Compound	Symmetry	Case	Method	Average volume per atom [Å^3/atom]	experimental value
tetragonal Li6O2ClBr	P4/mmm	+1% (001) biaxial strain	MACE-MPA-0 (machine-learned potential)	12.6	-
orthorhombic Hf2ZrO6	Immm	at 6 GPa	r2SCAN meta-GGA	10.5	-
orthorhombic MgW	Cmmm	-1% (010) biaxial strain	PET-OMat-S (machine-learned potential)	16.9	unstrained MgW (P2/c): volume = 32.58 Å³/atom (diffraction)
trigonal AlBSb2	P3m1	-	r2SCAN+rVV10	23.5	-
rhombohedral PdPtNi2	R-3m	-	DFT (PBEsol)	12.9	-
Li2V4O9	C2/c	-	PBE+U	10.2	-
hexagonal LiNa2CuTe2	P-6m2	-	PET-OMat-S (machine-learned potential)	24.7	-
orthorhombic Hf4Nb3	Imm2	-	DFT-LDA	19.1	-
orthorhombic AlB3Sb4	Pmm2	-	r2SCAN+D3(BJ)	25.4	-
cubic Ba2ZrHfO6	Fm-3m	-	MS2	14.6	-
Bi2In4SeTe8	Cm	-	r2SCAN+D3(BJ)	32.1	-
orthorhombic TaV2CN2	Amm2	-	PET-OMAD-S (machine-learned potential)	9.3	-
willemite-II silicon nitride	-	-	DFT (PBE)	9.8	Si3N4 (P63/m): volume = 10.39 Å³/atom (200 K, diffraction)
PbSbAsO6	P312	-1.2% biaxial strain in the (0001) plane	DFT-LDA	13.2	-
trigonal HgCd5Se2Te4	P3m1	-	Stillinger-Weber (force field)	31.8	-
rhombohedral TiV2RuO6	R3	+0.5% (0001) biaxial strain	DFT (PBEsol)	10.0	-